Calculated properties

Mg2GeO4 (Imma); PBEsol; average electron effective mass: 0.32 mₑ
SnS (P21/m); DSH; calculated Eg: 0.51 eV; vs experimental value: SnS (orthorhombic, Pnma): band gap = 1.07 eV (ceramic)